DFT results

| Compound | Space group | Method | Computed VBM–CBM gap [eV] | observed |
|---|---|---|---|---|
| Ag2Cr3TaS8 | P2221 | HSE06 | 0.00 | - |
| K2Au2PuTe4 | C2/m | HSE06 | 0.00 | - |
| K2NaGaBr4 | P2/m | r2SCAN+rVV10 | 3.54 | - |
| Na2SnF4 | C2/c | HSE06 | 5.37 | - |
| Au2GeBr6 | C2/c | r2SCAN+rVV10 | 1.46 | - |
| Li3LaTe3 | R-3 | HSE06 | 2.57 | - |
| C5H9NO2PbS | P2_1 | HSE06 | 4.14 | - |
| double perovskite NaLaFeWO6 | - | HSE06 | 2.40 | - |
| Ag3Co2Br8 | C2/m | HSE06 | 0.00 | - |
| BaAgIn5 | P4/mmm | r2SCAN | 0.00 | - |
| NaBa2CeSe4 | P2/m | r2SCAN+rVV10 | 0.61 | - |
| Sr2HgO2At2 | C2/m | HSE06 | 2.92 | - |
| ordered Y2Se0.25S0.75 | R-3m | r2SCAN+rVV10 | 0.00 | - |
| K4Ag3F10 | I4/mmm | HSE06 | 0.00 | - |
| Rb2Hg2SnTe4 | C2/m | HSE06 | 0.75 | - |
| C8H12O4S | P2_1 | HSE06 | 5.29 | - |
| V3Pd5 | Cmmm | r2SCAN | 0.00 | - |
| CaNi2As2 | P4/nmm | HSE06 | 0.00 | CaNi2As2 (I4/mmm): band gap 0 eV (a metal, no gap) |
| Na4GeSe4·14H2O | C2 | HSE06 | 3.43 | - |
| Ba3SiBr2 | C2/m | HSE06 | 0.51 | - |
| CrTa2O5N | Pmn2_1 | HSE06 | 3.20 | - |
| Sr3SeF3 | R-3 | HSE06 | 1.32 | - |
| Cm2ReO5 | I4/m | HSE06 | 2.08 | - |
| Cs2LiCrI6 | P-3m1 | r2SCAN+U+rVV10 | 1.23 | - |